DFT results

| compound | symmetry | case | method | result | experiment |
|---|---|---|---|---|---|
| Li3Sr2CuSi2O8 | P21212 | - | DFT (r2SCAN) | mass density 4.05 g/cm³; energy above the convex hull of competing phases 51 meV atom⁻¹; E_coh 5.45 eV per atom | - |
| Sc3SbTe | Pnma | - | DFT-PBEsol | rigidity modulus 42 GPa; elastic modulus (E) 106 GPa | - |
| Ca2MgN2 | Cmc21 | (130) face | DFT (r2SCAN) | ionisation energy 2.96 eV | - |
| Mn3CuAl3Si | Amm2 | - | DFT (r2SCAN) | incompressibility 109 GPa | - |
| BaZrP2 | I4/mcm | - | DFT (r2SCAN) | mass density 4.40 g/cm³; energy above the convex hull of competing phases 302 meV atom⁻¹; E_coh 4.72 eV per atom | - |
| copper thiophosphate (Cu3PS4) | Pmn21 | - | DD-RSH-CAM with spin-orbit coupling | theoretical DD-RSH-CAM minimum direct gap minus fundamental gap 0.16 eV | - |
| Rb2NaInF6 | Fm-3m | - | DFT (r2SCAN) | theoretical E_g (direct) 6.48 eV | - |
| lithium chromate (Li2CrO4) | Fd-3m | - | DFT (r2SCAN) | volume per atom 9.7 Å3/atom | Li2CrO4 (R-3): volume = 12.68 Å³/atom (diffraction) |
| Ag15Mg8InGe8Se32 | P2 | - | HSEsol | net magnetic moment μ 0.00 Bohr magnetons per atom | - |
| RbMg2AsI2 | P-4m2 | - | r²SCAN+rVV10 | net magnetic moment μ 0.00 Bohr magnetons per atom | - |
| Ba4MgHf3O11 | Pmmm | - | hybrid DFT (HSE06) | theoretical band gap 3.07 eV | - |
| Ru14B9 | P63/mmc | (0001) face | DFT (r2SCAN) | surface energy 2.68 J m-2 | - |
| Ba3Ge4Se | I4/mcm | - | hybrid DFT (HSE06) | theoretical band gap 0.83 eV | - |
| MgZnGeSeBrCl3 | Pm | - | hybrid DFT (HSE06) | theoretical E_g (direct) 2.91 eV; theoretical band-gap energy (incl. SOC) 2.82 eV | - |
| Fe2Pd5 | C2/c | - | DFT (r2SCAN) | incompressibility 174 GPa | - |
| YDS (Y2Si2O7) | C2 | - | a learned potential, Reuss's bound at 300 K, on a structure that the potential relaxed and DFT didn't | Reuss-averaged bulk modulus B_R at room temperature (ML potential) 107.7 GPa | Y2Si2O7 (γ, P21/c): bulk modulus = 112 GPa (ceramic) |
| HgZn2Be2Te5 | I-4m2 | - | r²SCAN+rVV10 | theoretical band gap 1.52 eV | - |
| KPb4V3O12 | P-3 | (11-20) surface | DFT (r2SCAN) | surface energy 0.39 J m-2 | - |
| Fe3AlTe2 | P63/mmc | - | DFT (r2SCAN) | rigidity modulus 16 GPa; elastic modulus (E) 40 GPa | - |
| Cu2WO4 | I-42d | - | r²SCAN+U+rVV10 | volume per atom 13.1 Å3/atom | Cu2WO4 (P1): volume = 12.58 Å³/atom (diffraction) |
| PbMg3O2(BO3)2 | P21/c | non-spin-polarized | r²SCAN+rVV10 | theoretical band gap 2.01 eV | - |
| spinel MgV2O4 | Fd-3m | - | DFT (r2SCAN) | mass density 4.27 g/cm³; energy above the convex hull of competing phases -20 meV atom⁻¹; E_coh 5.97 eV per atom | density = 4.246 g/cm³ (spinel, X-ray density) |
| PdAl2Se3 | Cc | - | DFT (r2SCAN) | volume per atom 22.3 Å3/atom | - |
| CsLu2Zr2N5 | R-3m | - | DFT (r2SCAN) | mass density 8.31 g/cm³; energy above the convex hull of competing phases -2 meV atom⁻¹; E_coh 6.16 eV per atom | - |
| Ge2TeSe | P63mc | (0001) surface | r²SCAN+rVV10 | surface energy 0.16 J m-2 | - |
| Au | P4132 | - | DFT (r2SCAN) | incompressibility 136 GPa | Au (fcc, Fm-3m): bulk modulus = 173 GPa |
| Mn4RuSiB2 | I4/mcm | (102) face | DFT (r2SCAN) | E_vac − E_F 4.31 eV | - |
| YCo2B4 | Immm | - | DFT (r2SCAN) | maximum on-site magnetic moment 0.77 Bohr magnetons; saturation magnetic polarisation J_s 0.00 T; absolute spin polarisation at the Fermi level 0.00 %; FM stabilisation energy against the most favourable competing order -20 meV per magnetic atom | - |
| Rh4GeSbAs2 | Pm | - | r²SCAN+rVV10 | net magnetic moment μ 0.00 Bohr magnetons per atom | - |
| ScZr2O2 | R-3m | - | DFT (r2SCAN) | net magnetic moment μ 0.00 Bohr magnetons per atom | - |
| Ge3SiO8 | P3221 | - | DFT (r2SCAN) | net magnetic moment μ 0.00 Bohr magnetons per atom | - |
| yttrium metaborate (YB3O6) | P-1 | - | r²SCAN+rVV10 | formation energy from the elements -2.94 eV per atom | - |